With GGA-PBEsol, we obtain for CrWTaN3 (P-6) a magnetization M of 0.35 μ_B/atom. Calculations on ordered W0.5Mo0.5O3 (P4cc) (+2% biaxial strain in the (110) plane, other dimensions held) with GGA-PBEsol yield an average distance from each atom to its closest neighbor of 1.809 Å, a shortest O–neighbor distance in the first coordination shell of 1.708 Å and a longest center-to-vertex distance in the O coordination polyhedron of 1.918 Å. Calculations on Rb2SiBrI5 (I4mm) with MACE-MPA-0 (machine-learned potential) yield a volume per atom of 41.0 Å³/atom. Calculations on Ca2AsCl (P3m1) with GGA-PBEsol yield a ρ of 2.717 g cm⁻³, an average distance from each atom to its closest neighbor of 2.810 Å, a unit-cell parameter a of 4.313 Å, a unit cell dimension c of 7.229 Å and an average As-site bond length (6 nearest neighbors) of 2.882 Å. With GGA-PBE, we obtain for Al2Ir (P4/mmm) a volume per atom of 17.2 Å³/atom. Calculations on Ge7C (Pmn21) with r²SCAN yield a Debye temperature from elastic constants of 398.2 K. Calculations on Li3PS4 (I-42m) (+2% uniaxial strain along [110], other dimensions held) with GGA-PBEsol yield a lowest zone-centre optic mode frequency (negative when imaginary) of 92.15 cm^-1. With PET-OMat-S (machine-learned potential), we obtain for InAlSc2N4 (Pmm2) a volume per atom of 11.2 Å³/atom. Calculations on TaGe2Sb (R3m) with GGA-PBEsol yield a volume per atom of 20.2 Å³/atom. Calculations on rock-salt InN (Fm-3m) with PW91 (remark: doubtful) yield an average DOS within approximately ±0.2 eV of the Fermi level of 0.015 states/eV per atom. Calculations on TiTaRu2 (P4/mmm) (+1% biaxial strain in the (001) plane, other dimensions held) with GGA-PBE (remark: doubtful: the average over energy may be far from the value at the Fermi level itself, and can even change the other way) yield an average DOS within approximately ±0.2 eV of the Fermi level of 0.846 states/eV per atom. With GGA-PBE, we obtain for orthorhombic NiMnGe (Pnma) (+1.2% uniaxial strain along [010]) a longest center-to-vertex distance in the Mn coordination polyhedron of 3.176 Å. Calculations on ordered Ta0.5Nb0.5C (P4/mmm) with optB86b-vdW yield an average DOS within approximately ±0.2 eV of the Fermi level of 0.343 states/eV per atom and an average Fermi velocity of 8.479 10⁵ m/s. With GFN1-xTB (tight binding), we obtain for SnSi4C5 (R3m) an electron band mass of 0.62 m0. Calculations on YLuSc2O6 (P-6m2) with GGA-PBE (remark: doubtful) yield a harmonic average of the effective mass of holes over crystal directions of 1.512 m0. Calculations on HfZrO4 (Pc) (+0.75% biaxial strain in the (010) plane) with HSE06@PBE yield a computed minimum direct band gap of 6.146 eV. Calculations on 4H-SiC (+3.6% shear strain between [11-20] and [1-100]) with GGA-PBE yield a computed minimum direct band gap of 3.360 eV. Experimentally, unstrained SiC (cubic, F-43m) has a smallest direct gap of 6.0 eV (300 K). With Stillinger-Weber (force field), we obtain for zinc-blende ZnSe (F-43m) (+0.5% biaxial strain in the (001) plane) a volume per atom of 22.9 Å³/atom. Measurements on unstrained ZnSe (F-43m) find a volume of 22.76 Å³/atom (diffraction). Calculations on Ni2MgSn (Fm-3m) with MACE-MPA-0 (machine-learned potential) yield a polycrystalline longitudinal elastic wave velocity v_l of 4.941 km/s, a transverse elastic wave velocity in the polycrystal of 2.538 km/s and a Debye temperature from elastic constants of 345.9 K. Calculations on NbLaS4 (I-4m2) (at 3 GPa) with GGA-PBEsol yield a volume per atom of 25.8 Å³/atom. Calculations on Co3Fe5 (Im-3m) (+3% biaxial strain in the (111) plane) with DFT-LDA yield a magnetization M of 2.27 μ_B/atom. With PBE+U, we obtain for CrLiOF3 (P2_1) a volume per atom of 11.8 Å³/atom. With GGA-PBE, we obtain for BePdF6 (R-3) a unit-cell parameter a of 4.814 Å, a unit cell dimension c of 12.73 Å, a ρ of 4.474 g cm⁻³, an average distance from each atom to its closest neighbor of 1.791 Å, a shortest Be–neighbor distance in the first coordination shell of 1.769 Å and a longest center-to-vertex distance in the Be coordination polyhedron of 1.769 Å. With r²SCAN, we obtain for Pd2Pt2GeSi3 (Pm) (at 20 GPa) a unit-cell parameter a of 5.449 Å, a unit-cell parameter b of 3.460 Å, a unit cell dimension c of 5.915 Å, a ρ of 11.32 g cm⁻³, an average distance from each atom to its closest neighbor of 2.398 Å and a shortest Pt–neighbor distance in the first coordination shell of 2.390 Å. With GGA-PBEsol, we obtain for VCrSr2O6 (P4/mmm) (remark: not the ground state) a magnetization M of 0.18 μ_B/atom. Calculations on Al2GaInN4 (I-4) (at 5 GPa) with PET-OMAD-S (machine-learned potential) yield a volume per atom of 11.5 Å³/atom. Calculations on ordered Ta0.75Nb0.25C (Pmmm) with PET-MAD-S 1.6 (machine-learned potential) (remark: without LO-TO splitting) yield an ω_max(Γ) of 609 cm^-1. Calculations on ordered Ga0.625Al0.375As (P3m1) (P3m1 order with 38% unlike pairs) with GGA-PBE yield a formation energy per atom of -0.39 eV atom⁻¹. Calculations on GaIn2P2As (P3m1) with r²SCAN yield a unit-cell parameter a of 4.114 Å, a unit cell dimension c of 10.13 Å, a ρ of 4.878 g cm⁻³ and an average distance from each atom to its closest neighbor of 2.477 Å. Calculations on MoSSe (P6_3mc) with HSE yield a computed energy gap of 1.20 eV. Measurements on MoSSe (P3m1) find a band gap of 1.96 eV (film, 1 layer, 13 K, scanning tunnelling spectroscopy). With GGA-PBEsol, we obtain for MnCo2Fe3 (P4/mmm) (remark: doubtful: it includes the strain energy of another functional's geometry) a formation energy per atom of 0.06 eV atom⁻¹. With LAK, we obtain for SnZrBa2O6 (P4/mmm) (+3.6% biaxial strain in the (110) plane, other dimensions held) an electron band mass of 0.39 m0.